Simulation summary

Ge3Te (space group P4/mmm) / GGA-PBEsol / Drude plasma energy (mean over directions): 7.981 eV / Drude plasma energy (in the basal plane): 7.654 eV / Drude plasma energy (along c): 8.597 eV / resistivity times mean free path, ρλ (mean over directions): 10.07 10⁻¹⁶ Ω m² / resistivity times mean free path, ρλ (in the basal plane): 10.76 10⁻¹⁶ Ω m² / resistivity times mean free path, ρλ (along c): 8.925 10⁻¹⁶ Ω m²
monoclinic AgCNS / GGA-PBEsol (remark: without LO-TO splitting) / highest zone-center phonon frequency: 2139 cm-1; vs experiment: highest zone-centre phonon = 2150 cm⁻¹ (powder, Raman)
O$_4$Sc$_2$Sr (space group Ama2), under biaxial strain of +1% in the (010) plane / GGA-PBEsol (remark: without LO-TO splitting) / highest zone-center phonon frequency: 722 cm-1
O$_4$Sr (space group C2/c) / r²SCAN / density: 4.074 g/cm³ / mean distance to the nearest neighbour: 1.575 Å / lattice constant a: 4.903 Å / lattice constant b: 7.947 Å / lattice constant c: 6.356 Å / β of the conventional cell: 93.67 °
AsO$_2$SbSc$_2$Zn$_2$ (space group P4mm) / PET-MAD-S 1.6 (machine-learned potential) / volume: 16.6 Å³/atom
AlFe$_6$GaSi$_4$ (space group I4/mmm), uniaxial [001] strain of -1.5% / HSEsol / volume: 10.1 Å³/atom
GaO$_4$Rb$_2$Sc (space group P2/m) / GGA-PBEsol / static dielectric constant: 18.3
GaIr$_7$ (space group Fm$\bar{3}$m) / PET-OMat-S (machine-learned potential) / formation energy: -0.07 eV/atom
I$_6$In$_2$LaNa (space group R3) / evGW@r2SCAN / theoretical smallest direct gap: 5.080 eV
Mo$_3$S$_4$Se$_2$ (space group P3m1) / rVV10 (remark: without LO-TO splitting) / highest zone-center phonon frequency: 375 cm-1
La6Ti3O2 (space group I4/mmm) / r2SCAN+rVV10 / density of states within about 0.4 eV of the Fermi level: 1.062 states/eV per atom
AlPd$_2$SbZr$_2$ (space group I$\bar{4}$2d) / HSE / lowest optical phonon at the zone centre (negative if imaginary): 110.9 cm⁻¹
Al$_4$HfIr$_5$ (space group P4/mmm) / HISS / theoretical band gap: 0.00 eV
Ag$_2$V (space group P6/mmm) / HSE (remark: not the ground state; doubtful: it includes the strain energy of another functional's geometry) / formation energy: 0.55 eV/atom
Mg$_3$O$_4$Zn (space group P$\bar{6}$m2), uniaxial [11$\bar{2}$0] strain of +2% / GGA-PBEsol / energy relative to the unstrained cell: 1.205 meV/atom / uniaxial stress, positive in tension: 1.779 GPa
AsIn$_4$PSb$_2$ (space group I$\bar{4}$) / r²SCAN (remark: doubtful: the gap is so narrow that the bands may be inverted) / hole mass (harmonic mean over directions): 0.045 m_e
HfZrC (space group P3m1) / r²SCAN / volume: 17.0 Å³/atom
Ag$_2$Al (space group C2/m) / PET-MAD-S 1.6 (machine-learned potential) / volume: 16.6 Å³/atom
AgV (space group P4/nmm), under an applied pressure of 16 GPa / CHGNet 0.3.0 (machine-learned potential) (remark: doubtful: it relaxed to a cell whose proportions differ from the given one's by over 8%; without LO-TO splitting) / highest zone-center phonon frequency: 242 cm-1
GaInNa$_2$Se$_4$ (space group I$\bar{4}$) / PET-OMAD-S (machine-learned potential) (remark: without LO-TO splitting) / highest zone-center phonon frequency: 246 cm-1
Co$_4$TaW (space group Cmmm) / EAM (force field) (remark: doubtful: it relaxed to a cell whose proportions differ from the given one's by over 8%) / lowest optical phonon at the zone centre (negative if imaginary): 16.62 cm⁻¹
AsC$_2$SeV$_4$ (space group P$\bar{6}$m2) / PET-MAD-S 1.6 (machine-learned potential) / elastic constant C44: 126.0 GPa / Poisson's ratio (Hill average): 0.241 / longitudinal speed of sound in a polycrystal: 7.103 km/s / transverse speed of sound in a polycrystal: 4.150 km/s / elastic Debye temperature: 598.7 K
CdRh$_5$ (space group P4/mmm), [110] axis strained by +2.4%, remaining dimensions unchanged / r²SCAN / mean distance to the nearest neighbour: 2.674 Å / shortest distance from Rh to its first shell of neighbours: 2.642 Å / longest distance from Rh to its first shell of neighbours: 2.916 Å
S$_2$Zr (space group P6$_3$mc), uniaxial [11$\bar{2}$0] strain of +2% / PET-OMat-S+D3(BJ) (machine-learned potential) (remark: without LO-TO splitting) / highest zone-center phonon frequency: 343 cm-1; vs experiment: unstrained S2Zr (1T trigonal, P-3m1): highest zone-centre phonon = 334 cm⁻¹ (300 K, micro-Raman spectroscopy)